DFT results

Formula; Space group; measured; Theory; Remark; top zone-centre optical mode [cm⁻¹]
rutile (TiO2); -; highest zone-centre phonon 24.78 THz (rutile, B2g mode, Raman scattering); DFT-PBE; without LO-TO splitting; 770
tetragonal ordered Ge0.25Si0.75; P-4m2, #115; Ge0.25Si0.75 (diamond-type random alloy, Fd-3m): highest zone-centre phonon 502 cm⁻¹ (film, 300 K, Raman scattering); DFT (r2SCAN); without LO-TO splitting; 495
monoclinic ordered Hf0.25Ti0.75Se2; Cm, #8; -; GFN1-xTB (tight binding); without LO-TO splitting; 276
trigonal Bi2YLuO6; P3m1, #156; -; SevenNet-l3i5 (machine-learned potential); without LO-TO splitting; 492
In3GaN2As2; R3m; -; SevenNet-l3i5 (machine-learned potential); without LO-TO splitting; 518
tetragonal MgLaAlO4; I4mm, #107; -; SevenNet-0 (machine-learned potential); without LO-TO splitting; 814
orthorhombic ordered W0.5Mo0.5O3; Imma, #74; -; PET-OMAD-S (machine-learned potential); without LO-TO splitting; 1023
rhombohedral Li7VO6; R3, #146; -; DFT-PBEsol; without LO-TO splitting; 700
Y2PbSnO6; R32; -; MACE-MPA-0+D3(BJ) (machine-learned potential); without LO-TO splitting; 616
CV2; P-3m1; -; DFT (r2SCAN); without LO-TO splitting; 684
tetragonal YAlO3; I4/mcm, #140; -; SevenNet-l3i5 (machine-learned potential); without LO-TO splitting; 744
Ba3ZrHf2O9; P-3m1; -; SevenNet-0+D3(BJ) (machine-learned potential); without LO-TO splitting; 778
tetragonal La2RuAlO6; P4/mmm, #123; -; PET-OMat-S (machine-learned potential); without LO-TO splitting; 725
Ru2Cu; Fm-3m; -; DFT-PBEsol; without LO-TO splitting; 304
tetragonal MgPb4SSe4; I4mm, #107; -; MACE-MPA-0 (machine-learned potential); without LO-TO splitting; 250
CdPTe3; C2/m; -; PBE+D3(BJ); without LO-TO splitting; 377